compound  symmetry  theory  atomic volume [Å³ per atom]  measured
YPdAg  Pnma, No. 62  r2SCAN meta-GGA  20.6  -
triclinic Mg2B2O5  -  r2SCAN meta-GGA  9.5  volume 9.57 Å³/atom (diffraction)
Zr4RhCd  P4/mmm, No. 123  r2SCAN meta-GGA  20.9  -
Sc2NiAl4Ge2  I4/mmm, No. 139  r²SCAN+rVV10  16.7  -
Ca3GaGe3  Imm2, No. 44  r2SCAN meta-GGA  23.8  -
quaternary Heusler VFeCoAl  F-43m, No. 216  r2SCAN meta-GGA  11.8  -
Y2MnCo2  Immm  r2SCAN meta-GGA  18.8  -
GdYPt  Pnma, No. 62  r2SCAN meta-GGA  25.4  -